Calculated properties

compound & space group & case & functional & remark & result & measured \\
\hline
Mg2STe & R3m & - & r²SCAN & - & crystal density 3.115 g/cm³; mean distance to the closest neighbouring atom 2.551 Å; lattice parameter along the a axis 4.280 Å; c-axis lattice parameter 63.00 Å; ⟨d⟩ from the Mg site to its 4 NNs 2.630 Å & - \\
MgCN$_{2}$ & #166 & under biaxial strain of -1.5% in the (11$\bar{2}$0) plane, other dimensions fixed & DFT-LDA & - & direction-averaged hole mass m$_{h}$ (harmonic mean) 1.130 m0; strain-induced change in total energy 5.377 meV/atom; mean biaxial stress (tension positive) -5.692 GPa & - \\
Mo$_{3}$ZrS$_{2}$Te$_{6}$ & #156 & - & r2SCAN+rVV10 & - & mean atomic volume 24.5 Å³/atom & - \\
C$_{4}$H$_{12}$Ge & #62 & keeping the C$_{4}$H$_{12}$Si lattice & rVV10 & - & direction-averaged hole mass m$_{h}$ (harmonic mean) 2.194 m0 & - \\
Ni$_{3}$PdTi$_{2}$HfSb$_{4}$ & #6 & - & HSE & - & mean atomic volume 18.4 Å³/atom & - \\
Ti6MoAl5 & Cmmm & - & r2SCAN+rVV10+SOC & - & mean atomic volume 15.8 Å³/atom & - \\
In$_{3}$PdIrTi$_{3}$ & #174 & - & SevenNet-l3i5 (machine-learned potential) & - & polycrystalline shear modulus in the Voigt-Reuss-Hill approximation 23.48 GPa; Young's modulus E in the Hill approximation 65.07 GPa; elastic stiffness c11 136.7 GPa; elastic stiffness c12 91.64 GPa; elastic stiffness c13 75.08 GPa; elastic stiffness c33 109.3 GPa & - \\
Al$_{5}$Zn$_{2}$Ti & #12 & under biaxial strain of +2% in the (010) plane, other dimensions fixed & HSE & - & calculated band gap 0.00 eV & - \\
MnCrHf$_{2}$ & #225 & -3% strain along [111], no Poisson relaxation & r²SCAN & - & electronic density of states near the Fermi level (within about 0.2 eV) 0.619 states/eV per atom; Fermi velocity averaged over the Fermi surface 3.613 10⁵ m/s; DOS spin polarization near E$_{F}$ -71.98 %; max. atomic spin moment m$_{s}$ 2.738 Bohr magnetons; strain-induced change in total energy 10.82 meV/atom; tension-positive uniaxial stress -7.047 GPa & - \\
CoMo$_{6}$ & #166 & at 1.5 GPa & HSE & - & electronic density of states near the Fermi level (within about 0.2 eV) 0.526 states/eV per atom; DOS spin polarization near E$_{F}$ 5.22 %; max. atomic spin moment m$_{s}$ 2.143 Bohr magnetons & - \\
Ni$_{5}$Rh$_{3}$ & #119 & - & GGA-PBEsol & - & mean atomic volume 11.7 Å³/atom & - \\
C2N2Te3 & Pnma & at 0.5 GPa & rVV10 & - & effective mass of electrons 0.62 m0 & - \\
InKP$_{2}$S$_{7}$ & #5 & - & DFT-LDA & - & effective mass of electrons 1.02 m0 & - \\
Ni$_{2}$Pt$_{2}$Co$_{3}$Mo & #115 & at 4 GPa & HISS & - & electronic density of states near the Fermi level (within about 0.2 eV) 0.369 states/eV per atom; DOS spin polarization near E$_{F}$ -0.14 %; max. atomic spin moment m$_{s}$ 2.254 Bohr magnetons & - \\
GeBi$_{2}$S$_{4}$ & #119 & - & SevenNet-l3i5 (machine-learned potential) & - & mean atomic volume 25.1 Å³/atom & - \\
GaPtZr & #189 & - & vdW-DF3-opt2 & - & calculated band gap 0.00 eV & - \\
Ga2Al4N3As3 & Cm & +2% uniaxial strain along [010], other dimensions held & r²SCAN & - & electronic density of states near the Fermi level (within about 0.4 eV) 0.064 states/eV per atom; strain-induced change in total energy 3.392 meV/atom; tension-positive uniaxial stress 3.466 GPa & - \\
BaAlBO3F2 & P63/m & - & HSE & - & calculated lowest direct band-gap energy E$_{dir}$ 8.447 eV & BaAlBO3F2 (P-62c): optical gap 7.52 eV (UV absorption edge) \\
AuIn3Bi3 & I4mm & - & HSE & doubtful & electronic density of states near the Fermi level (within about 0.2 eV) 0.445 states/eV per atom & - \\
Ga$_{6}$InN$_{7}$ & #160 & - & HSE & - & calculated lowest direct band-gap energy E$_{dir}$ 1.871 eV & - \\
InPt$_{2}$U & #139 & ε$_{biax}$ = +3% in the (001) plane & r²SCAN & doubtful: the run may have ended in a false, metastable or unconverged electronic or spin state & electronic density of states near the Fermi level (within about 0.4 eV) 1.163 states/eV per atom; max. atomic spin moment m$_{s}$ 2.188 Bohr magnetons; strain-induced change in total energy 36.80 meV/atom; mean biaxial stress (tension positive) 3.799 GPa & - \\
TiCu$_{2}$MgTe$_{4}$ & #121 & - & r²SCAN & - & elastic stiffness c33 65.40 GPa; elastic stiffness c44 15.69 GPa; Poisson's ratio (Voigt–Reuss–Hill average) 0.374; polycrystalline longitudinal sound velocity 3.680 km/s; v$_{t}$ (polycrystal) 1.652 km/s; Debye temperature from elastic constants 181.1 K & - \\
Na$_{2}$CsAs & #225 & - & GGA-PBEsol & doubtful & mean electronic dielectric constant ε$_{∞}$ 9.818; static refractive index n(0) averaged over directions 3.133 & - \\
ordered GaSe$_{0.2}$S$_{0.8}$ & #71 & - & PET-OMAD-S (machine-learned potential) & - & mean atomic volume 18.1 Å³/atom & - \\
GaAlMg$_{5}$Ca & #15 & - & GGA-PBEsol & - & electronic density of states near the Fermi level (within about 0.4 eV) 0.388 states/eV per atom & - \\
CdKCO$_{3}$F & #187 & - & r²SCAN & - & lattice parameter along the a axis 5.052 Å; c-axis lattice parameter 4.436 Å; crystal density 3.904 g/cm³; mean distance to the closest neighbouring atom 1.763 Å; shortest F nearest-neighbour distance 2.218 Å; distance from F to its farthest first-shell neighbor 2.218 Å & a = 5.132, c = 4.432 Å (293 K, diffraction) \\
GeC & #187 & - & optB88-vdW & doubtful: it includes the strain energy of another functional's geometry & E − E(R3m) 1204 meV/atom & - \\
B$_{6}$As$_{5}$Sb & #8 & ε$_{biax}$ = -1% in the (001) plane & GFN1-xTB (tight binding) & - & effective mass of electrons 0.33 m0 & - \\
TiSiC2 & P63mc & - & DFT-LDA & - & formation energy per atom -0.07 eV/atom & - \\
MnTe & #194 & under biaxial strain of +2% in the (0001) plane, other dimensions fixed & r²SCAN & - & calculated band gap 0.53 eV & unstrained MnTe (NiAs type, P63/mmc): optical gap 1.3 eV (bulk, p-d transition) \\
LiAuH2S2 & Pm & - & optB86b-vdW & - & mean atomic volume 16.1 Å³/atom & - \\
CoLaGe$_{3}$ & #107 & ε$_{biax}$ = -2% in the (001) plane & r²SCAN & - & mean atomic volume 18.0 Å³/atom & unstrained CoLaGe3 (I4mm): volume 18.67 Å³/atom (diffraction) \\